Calculated properties

Task: estimate the EAM (force field) result for Co3TaTi4 (#123) (uniaxial strain ε = -0.8% along [110]) (remark: without LO-TO splitting).
Answer: top zone-centre optical mode 265 1/cm

Task: estimate the PBEsol result for Zn4MgSe5 (#166) (remark: without LO-TO splitting).
Answer: top zone-centre optical mode 277 1/cm

Q: What does PBEsol give for ZrTe (P-6m2)?
A: The volume per atom is 23.3 Å³/atom.
In experiments on it, the volume is 23.68 Å³/atom (diffraction).

Task: estimate the PBEsol+DMFT result for MnO (manganous oxide) (#36) (biaxially strained by -2% in the (001) plane).
Answer: largest long-lived d-shell local moment in the paramagnetic state 4.809 Bohr magnetons and max. d-shell μ_inst 4.828 Bohr magnetons

Q: What does r2SCAN give for Au2Sr (#227)?
A: The ΔHf is -0.62 eV per atom.

Task: estimate the rev-vdW-DF2 result for CaSr3S4 (#221).
Answer: calculated band gap 2.69 eV

Task: estimate the HSE06 result for ZnAl2GeO6 (R3) (on the lattice of ZnAl2SnO6).
Answer: calculated band gap 4.90 eV

Task: estimate the r2SCAN result for In4AsSb3 (#160) (same cell size and shape as In4PSb3).
Answer: mean NN distance 2.743 Å and ⟨dNN⟩ (As site, 4-fold coordination) 2.698 Å